Calculated properties

Calculations on a (10-10)-oriented surface of CoIn<sub>6</sub>Bi<sub>2</sub> in P-62m, No. 189 (20.7 Å thick) with DFT-LDA yield a workfunction of 4.48 eV.

Calculations on Vac<sub>Y</sub> (q = 0) in a sheet of YInI<sub>6</sub> (simulation box of 32 atoms) with WC yield a conduction band minimum below the vacuum level of 5.47 eV.

Calculations on He<sub>i</sub> (q = 0) in VWIr<sub>2</sub> in P4/mmm, No. 123 (32-atom supercell, referenced to the pure elements) with HSE06 hybrid DFT (remark: doubtful: it includes the strain energy of another functional's geometry) yield a defect formation enthalpy ΔH<sub>f</sub> of 4.95 eV.

Calculations on a (100)-oriented surface of EuZn<sub>2</sub>Sn<sub>2</sub> in P4/nmm, No. 129 (9.1 Å thick) with HISS yield a calculated band gap of 0.00 eV.

Calculations on Vac<sub>Ag</sub> (q = 0) (site 4 of 4) in Ag<sub>7</sub>Al in P-1, No. 2 (24-atom supercell, Ag-rich conditions) with r2SCAN+rVV10 yield a defect formation enthalpy ΔH<sub>f</sub> of 0.88 eV.

With HSE06 hybrid DFT, we obtain for a (110)-oriented surface of MgAu<sub>2</sub>Sn in Fm-3m, No. 225 (7.1 Å thick) (remark: doubtful) a workfunction of 4.44 eV.

With HSE06 hybrid DFT, we obtain for Sn<sub>Mg</sub> (next to 12 Cu, 1 In and 3 Mg) in Mg<sub>3</sub>Cu<sub>8</sub>In in P3m1, No. 156 (1 out of 9) an electronic density of states near the Fermi level (within about 0.4 eV) of 0.253 states/eV per atom.

With SevenNet-0 (machine-learned potential), we obtain for RhAuIn<sub>4</sub> in P4/mmm, No. 123 (remark: without LO-TO splitting) a highest-frequency Γ mode without LO–TO splitting of 163 1/cm.

With HSE06 hybrid DFT, we obtain for Cd<sub>5</sub>S<sub>3</sub>Se<sub>2</sub> in Immm, No. 71 a calculated largest eigenvalue gap in the neighborhood of the Fermi level of 0.629 eV and a calculated HOMO-LUMO energy gap ΔE<sub>HL</sub> of 0.629 eV.

Calculations on CsCoC<sub>4</sub>O<sub>4</sub> in I-4, No. 82 with DD-PBE0 yield a calculated largest eigenvalue gap in the neighborhood of the Fermi level of 6.988 eV and a calculated HOMO-LUMO energy gap ΔE<sub>HL</sub> of 6.988 eV.

With r2SCAN+SOC, we obtain for a (010)-oriented surface of NbCuTe<sub>2</sub> in P2<sub>1</sub>/m, No. 11 (3.8 Å thick) a valence band maximum below the vacuum level of 4.45 eV.

With HSE06 hybrid DFT, we obtain for a (100)-oriented surface of La<sub>2</sub>Pd<sub>2</sub>Sn in P4/mbm, No. 127 (7.8 Å thick) a calculated band gap of 0.00 eV.

Calculations on Co<sub>Fe</sub> (q = 0) (next to 3 Co, 7 Fe and 4 Ge) in Fe<sub>4</sub>CoGe<sub>2</sub> in R-3m, No. 166 (simulation box of 28 atoms) with HSEsol yield an electronic density of states near the Fermi level (within about 0.4 eV) of 0.307 states/eV per atom, a spin polarisation in the vicinity of the Fermi level of -36.70 %, a net spin magnetisation per cell of 50.48 Bohr magnetons and a highest spin magnetic moment among all atomic sites of 3.034 Bohr magnetons.

With DFT-LDA, we obtain for Bi substituting for Hf in beta-HfMo2O8 in C2/c (1 in 4) (remark: doubtful: it includes the strain energy of another functional's geometry) a substitutional energy of 9.08 eV.

With r2SCAN meta-GGA, we obtain for SrAgSi in P6<sub>3</sub>/mmc, No. 194 a lattice parameter a of 4.341 angstrom and a c-axis lattice parameter of 9.269 angstrom.

With r2SCAN+D3(BJ)-ATM, we obtain for Sb<sub>Cd</sub> (site 5 of 5) in Cd<sub>5</sub>ZnSe<sub>5</sub>Te in Pmm2, No. 25 (1 out of 10) (remark: doubtful: it includes the strain energy of another functional's geometry) a substitutional energy of 2.96 eV.

Calculations on Sr<sub>2</sub>Ta<sub>2</sub>O<sub>7</sub> in C2/m, No. 12 with GGA-PBEsol yield an isotropic aggregate V<sub>S</sub> of 2.149 km s⁻¹ and a Debye temperature (elastic) of 277.2 K.

With HSE06 hybrid DFT, we obtain for a (001)-oriented surface of TiVSn in I4/mmm, No. 139 (7.1 Å thick) (remark: doubtful: it includes the strain energy of another functional's geometry) a surface energy per unit area of 0.93 J/m2.

Calculations on LaNiGa<sub>3</sub> in I-4m2, No. 119 with GGA-PBEsol yield an electronic density of states near the Fermi level (within about 0.2 eV) of 0.511 states/eV per atom.

With SevenNet-0 (machine-learned potential), we obtain for Hg<sub>4</sub>Zn<sub>3</sub>Cd<sub>3</sub>S<sub>6</sub>Te<sub>4</sub> in Cm, No. 8 a G<sub>VRH</sub> of 10.77 GPa, a Young's modulus (Voigt–Reuss–Hill average) of 29.84 GPa, a highest Γ-point phonon frequency of the simulation cell of 269.2 1/cm, an E<sub>mix</sub> (ref. Hg<sub>2</sub>Cd<sub>3</sub>S<sub>3</sub>Te<sub>2</sub> and Hg<sub>2</sub>Zn<sub>3</sub>S<sub>3</sub>Te<sub>2</sub>, both R3m) of 1.149 meV/atom, a Hill-averaged Poisson ratio of 0.386 and an isotropic aggregate V<sub>P</sub> of 3.109 km s⁻¹.

In the lab, undoped Zn4B6O13 (I-43m) shows a band gap of 5.82 eV (powder, absorption spectroscopy). With N12, we obtain for Se<sub>O</sub> (4-fold site) in Zn<sub>4</sub>B<sub>6</sub>O<sub>13</sub> in I-43m, No. 217 (7.69% Se doping) a calculated largest eigenvalue gap in the neighborhood of the Fermi level of 4.879 eV and a calculated HOMO-LUMO energy gap ΔE<sub>HL</sub> of 4.879 eV.

Calculations on Ru<sub>Si</sub> in MgSiO<sub>3</sub> ilmenite (1 out of 14) with r2SCAN meta-GGA yield a lattice parameter a of 4.766 angstrom, a c-axis lattice parameter of 13.58 angstrom, a mean dopant–neighbour distance over the 6 closest atoms of 1.971 angstrom and a ΔV/V (per-atom volumes) of 1.601 %.

With r2SCAN+D3(BJ)-ATM, we obtain for Hf<sub>Ti</sub> in K<sub>2</sub>TiO<sub>3</sub> in Cmcm, No. 63 (1 out of 6) (remark: doubtful: it includes the strain energy of another functional's geometry) a substitutional energy of -0.24 eV.

Experiment gives Ga2Se3 (Cc) a band gap of 2.04 eV (β, 77 K, indirect, electroabsorption). Calculations on beta-Ga<sub>2</sub>Se<sub>3</sub> in Cc, No. 9 with HSE06 hybrid DFT yield a calculated largest eigenvalue gap in the neighborhood of the Fermi level of 2.145 eV and a calculated HOMO-LUMO energy gap ΔE<sub>HL</sub> of 2.145 eV.

Calculations on H<sub>i</sub> (q = 0) in Cu<sub>6</sub>ZnGa in P-6m2, No. 187 (simulation box of 24 atoms) with HSE06 hybrid DFT yield an electronic density of states near the Fermi level (within about 0.4 eV) of 0.226 states/eV per atom.

Calculations on Y<sub>2</sub>Pt<sub>2</sub>In in P4/mbm, No. 127 with PET-MAD-S 1.6 (machine-learned potential) yield a G<sub>VRH</sub> of 33.89 GPa, a Young's modulus (Voigt–Reuss–Hill average) of 90.47 GPa, a second-order elastic constant C<sub>11</sub> of 125.1 GPa, a second-order elastic constant C<sub>12</sub> of 81.85 GPa, a second-order elastic constant C<sub>13</sub> of 73.17 GPa and a second-order elastic constant C<sub>33</sub> of 116.0 GPa.

Calculations on a (100)-oriented surface of RuCoNi in C2/m, No. 12 (20.9 Å thick) with GGA-PBEsol yield a total magnetic moment per atom of 0.42 μB per atom.

With LDA+SOC, we obtain for Co<sub>2</sub>PtNi in I4/mmm, No. 139 an electronic density of states near the Fermi level (within about 0.2 eV) of 1.254 states/eV per atom, a highest spin magnetic moment among all atomic sites of 1.663 Bohr magnetons and a magnitude of the largest atomic orbital magnetic moment of 0.095 Bohr magnetons.

Calculations on K2CdSbH in P21/m with HSE06 hybrid DFT yield a minimum nearest-neighbour distance of 1.931 angstrom.

With DFT-LDA, we obtain for Ge<sub>5</sub>C in P-3m1, No. 164 a calculated HOMO-LUMO energy gap ΔE<sub>HL</sub> of 0.000 eV.

With SevenNet-0 (machine-learned potential), we obtain for Zn<sub>Pd</sub> (site 4 of 5) in MnPd<sub>14</sub>Cu in P4/mmm, No. 123 (1 out of 28) a substitutional energy of -1.06 eV.

With HSE06 hybrid DFT, we obtain for Si<sub>Ga</sub> (site 6 of 7) in Ga<sub>7</sub>P<sub>6</sub>As in R3m, No. 160 (1 out of 21) a calculated largest eigenvalue gap in the neighborhood of the Fermi level of 1.885 eV and a calculated HOMO-LUMO energy gap ΔE<sub>HL</sub> of 0.000 eV.